Computed values

formula & space group & theory & remark & result & experiment \\
\hline
Cr(IO3)(SeO3) & P3 & r²SCAN+U & - & maximum atomic magnetic moment μ$_{max}$ 2.47 μ_B; saturation magnetization 0.28 T; magnetic energy difference ΔE = E$_{other}$ − E$_{FM}$ (lowest-energy other order) 1 meV per magnetic atom & - \\
neptunium trioxide & R$\bar{3}$c, No. 167 & r²SCAN & - & maximum atomic magnetic moment μ$_{max}$ 1.07 μ_B; saturation magnetization 0.00 T; magnetic energy difference ΔE = E$_{other}$ − E$_{FM}$ (lowest-energy other order) -33 meV per magnetic atom & - \\
BaMn2VO4(AsO4) & R3 & r²SCAN+U & - & maximum atomic magnetic moment μ$_{max}$ 4.21 μ_B; saturation magnetization 0.00 T; magnetic energy difference ΔE = E$_{other}$ − E$_{FM}$ (lowest-energy other order) -47 meV per magnetic atom & - \\
NASICON-type MnTi$_{4}$(PO$_{4}$)$_{6}$ & - & r²SCAN & the magnetic order is undecided & maximum atomic magnetic moment μ$_{max}$ 4.33 μ_B; saturation magnetization 0.13 T; magnetic energy difference ΔE = E$_{other}$ − E$_{FM}$ (lowest-energy other order) 0.0 meV per magnetic atom & - \\
Ta$_{3}$V$_{3}$C & I4$_{1}$/amd, No. 141 & r²SCAN & - & maximum atomic magnetic moment μ$_{max}$ 0.81 μ_B; saturation magnetization 0.00 T; abs(P(E$_{F}$)) 0.00 %; magnetic energy difference ΔE = E$_{other}$ − E$_{FM}$ (lowest-energy other order) -12 meV per magnetic atom & - \\
Fe$_{4}$B$_{6}$O$_{13}$ & I$\bar{4}$2m, No. 121 & r²SCAN+U & - & maximum atomic magnetic moment μ$_{max}$ 3.34 μ_B; saturation magnetization 0.00 T; magnetic energy difference ΔE = E$_{other}$ − E$_{FM}$ (lowest-energy other order) -30 meV per magnetic atom & - \\
Mg4VO5 & P-3m1 & r²SCAN+U & - & maximum atomic magnetic moment μ$_{max}$ 2.19 μ_B; saturation magnetization 0.00 T; magnetic energy difference ΔE = E$_{other}$ − E$_{FM}$ (lowest-energy other order) -311 meV per magnetic atom & - \\
Mn4Al3Si5 & P4mm & r²SCAN & the magnetic order is undecided & maximum atomic magnetic moment μ$_{max}$ 1.00 μ_B; magnetic energy difference ΔE = E$_{other}$ − E$_{FM}$ (lowest-energy other order) -1 meV per magnetic atom & - \\
FeAuO$_{2}$ & P4$_{1}$2$_{1}$2, No. 92 & r²SCAN+U & - & maximum atomic magnetic moment μ$_{max}$ 3.72 μ_B; saturation magnetization 0.00 T; magnetic energy difference ΔE = E$_{other}$ − E$_{FM}$ (lowest-energy other order) -246 meV per magnetic atom & - \\
MnCoZn$_{2}$ & Immm, No. 71 & r²SCAN & - & maximum atomic magnetic moment μ$_{max}$ 3.62 μ_B; abs(P(E$_{F}$)) 22 %; magnetic energy difference ΔE = E$_{other}$ − E$_{FM}$ (lowest-energy other order) 84 meV per magnetic atom & - \\
NaCr3Te3 & P63/m & r²SCAN & - & maximum atomic magnetic moment μ$_{max}$ 3.45 μ_B; saturation magnetization 0.00 T; magnetic energy difference ΔE = E$_{other}$ − E$_{FM}$ (lowest-energy other order) -267 meV per magnetic atom & - \\
CuNi3O7 & P-1 & r²SCAN & - & maximum atomic magnetic moment μ$_{max}$ 0.57 μ_B; saturation magnetization 0.00 T & - \\
NiPd$_{4}$O$_{5}$ & Cccm, No. 66 & r²SCAN+U & - & maximum atomic magnetic moment μ$_{max}$ 1.60 μ_B; saturation magnetization 0.00 T; abs(P(E$_{F}$)) 0.00 %; magnetic energy difference ΔE = E$_{other}$ − E$_{FM}$ (lowest-energy other order) -7 meV per magnetic atom & - \\
Co$_{25}$Ni$_{4}$ & I$\bar{4}$3m, No. 217 & r²SCAN & - & maximum atomic magnetic moment μ$_{max}$ 2.06 μ_B; saturation magnetization 1.78 T; abs(P(E$_{F}$)) 76 %; magnetic energy difference ΔE = E$_{other}$ − E$_{FM}$ (lowest-energy other order) 33 meV per magnetic atom & - \\
Ho$_{2}$Fe$_{3}$Si$_{5}$ & P4/mnc, No. 128 & r²SCAN & 4f moments left out; the magnetic order is undecided & maximum atomic magnetic moment μ$_{max}$ 0.85 μ_B; saturation magnetization 0.00 T; abs(P(E$_{F}$)) 0.00 %; magnetic energy difference ΔE = E$_{other}$ − E$_{FM}$ (lowest-energy other order) -9 meV per magnetic atom & - \\
Na$_{3}$CaFe$_{2}$(PO$_{4}$)$_{3}$ & R$\bar{3}$c, No. 167 & r²SCAN+U & - & maximum atomic magnetic moment μ$_{max}$ 3.46 μ_B; magnetic energy difference ΔE = E$_{other}$ − E$_{FM}$ (lowest-energy other order) -4.2 meV per magnetic atom & - \\
LaGdCuTiO$_{6}$ & P2$_{1}$, No. 4 & r²SCAN+U & the magnetic order is undecided & maximum atomic magnetic moment μ$_{max}$ 6.84 μ_B; saturation magnetization 0.00 T; magnetic energy difference ΔE = E$_{other}$ − E$_{FM}$ (lowest-energy other order) -58.5 meV per magnetic atom & - \\
Ti$_{2}$Fe$_{7}$Al$_{2}$Si & Immm, No. 71 & r²SCAN & - & maximum atomic magnetic moment μ$_{max}$ 2.58 μ_B; saturation magnetization 0.00 T; abs(P(E$_{F}$)) 0.00 %; magnetic energy difference ΔE = E$_{other}$ − E$_{FM}$ (lowest-energy other order) -19 meV per magnetic atom & - \\
SrCaCr(PO$_{4}$)$_{2}$ & P$\bar{1}$, No. 2 & r²SCAN+U & - & maximum atomic magnetic moment μ$_{max}$ 2.99 μ_B; saturation magnetization 0.00 T; magnetic energy difference ΔE = E$_{other}$ − E$_{FM}$ (lowest-energy other order) -55 meV per magnetic atom & - \\
Ba$_{3}$WC$_{3}$ & P6$_{3}$, No. 173 & r²SCAN & the magnetic order is undecided & maximum atomic magnetic moment μ$_{max}$ 0.17 μ_B; saturation magnetization 0.00 T; magnetic energy difference ΔE = E$_{other}$ − E$_{FM}$ (lowest-energy other order) -1 meV per magnetic atom & - \\
TiWIr$_{2}$Pt$_{2}$Zn$_{2}$ & P$\bar{4}$m2, No. 115 & r²SCAN & the magnetic order is undecided & maximum atomic magnetic moment μ$_{max}$ 0.09 μ_B; saturation magnetization 0.01 T; abs(P(E$_{F}$)) 27 %; magnetic energy difference ΔE = E$_{other}$ − E$_{FM}$ (lowest-energy other order) 1 meV per magnetic atom & - \\
ordered Cs$_{0.5}$Rb$_{1.5}$Ba$_{2}$FeNb$_{3}$O$_{12}$ & R3m, No. 160 & r²SCAN+U & - & maximum atomic magnetic moment μ$_{max}$ 4.05 μ_B; saturation magnetization 0.00 T; magnetic energy difference ΔE = E$_{other}$ − E$_{FM}$ (lowest-energy other order) -18 meV per magnetic atom & - \\
TbReCo & Cmcm, No. 63 & r²SCAN & 4f moments left out; the magnetic order is undecided & maximum atomic magnetic moment μ$_{max}$ 1.53 μ_B; saturation magnetization 0.02 T; abs(P(E$_{F}$)) 12 %; magnetic energy difference ΔE = E$_{other}$ − E$_{FM}$ (lowest-energy other order) -19 meV per magnetic atom & - \\
YFeB$_{4}$ & Pbam, No. 55 & r²SCAN & the magnetic order is undecided & maximum atomic magnetic moment μ$_{max}$ 1.62 μ_B; saturation magnetization 0.00 T; abs(P(E$_{F}$)) 0.00 %; magnetic energy difference ΔE = E$_{other}$ − E$_{FM}$ (lowest-energy other order) 0.0 meV per magnetic atom & - \\
TlFeO2 & Pnma & r²SCAN+U & - & maximum atomic magnetic moment μ$_{max}$ 3.68 μ_B; saturation magnetization 0.00 T; magnetic energy difference ΔE = E$_{other}$ − E$_{FM}$ (lowest-energy other order) -329.3 meV per magnetic atom & - \\
Y$_{5}$Ga$_{3}$ & I4/mcm, No. 140 & r²SCAN & the magnetic order is undecided & maximum atomic magnetic moment μ$_{max}$ 0.08 μ_B; saturation magnetization 0.05 T; magnetic energy difference ΔE = E$_{other}$ − E$_{FM}$ (lowest-energy other order) 3 meV per magnetic atom & - \\
VFeB$_{3}$ & Cmcm, No. 63 & r²SCAN & - & maximum atomic magnetic moment μ$_{max}$ 1.55 μ_B; saturation magnetization 0.00 T; abs(P(E$_{F}$)) 0.00 %; magnetic energy difference ΔE = E$_{other}$ − E$_{FM}$ (lowest-energy other order) -21 meV per magnetic atom & - \\
BaYMn$_{2}$O$_{5}$ & P4/nmm, No. 129 & r²SCAN+U & - & maximum atomic magnetic moment μ$_{max}$ 3.88 μ_B; saturation magnetization 0.00 T; abs(P(E$_{F}$)) 0.00 %; magnetic energy difference ΔE = E$_{other}$ − E$_{FM}$ (lowest-energy other order) -76 meV per magnetic atom & ordered moment = 2.91 μB (for Mn, powder neutron diffraction), saturation moment per atom = 0.1056 μB (powder, magnetization) \\
La$_{2}$Cu$_{2}$O$_{5}$ & Pbam, No. 55 & r²SCAN+U & - & maximum atomic magnetic moment μ$_{max}$ 0.64 μ_B; saturation magnetization 0.00 T & - \\
Ge$_{2}$V$_{2}$O$_{7}$ & C2/c, No. 15 & r²SCAN+U & - & maximum atomic magnetic moment μ$_{max}$ 1.45 μ_B; saturation magnetization 0.00 T; magnetic energy difference ΔE = E$_{other}$ − E$_{FM}$ (lowest-energy other order) -3 meV per magnetic atom & - \\
GdLuO$_{3}$ & R$\bar{3}$, No. 148 & r²SCAN & - & maximum atomic magnetic moment μ$_{max}$ 6.84 μ_B; saturation magnetization 0.00 T; magnetic energy difference ΔE = E$_{other}$ − E$_{FM}$ (lowest-energy other order) -2.6 meV per magnetic atom & - \\
Ca$_{4}$Mn$_{3}$O$_{3}$(BO$_{3}$)$_{3}$(CO$_{3}$) & P6$_{3}$, No. 173 & r²SCAN+U & - & maximum atomic magnetic moment μ$_{max}$ 3.31 μ_B; saturation magnetization 0.49 T; magnetic energy difference ΔE = E$_{other}$ − E$_{FM}$ (lowest-energy other order) 1 meV per magnetic atom & - \\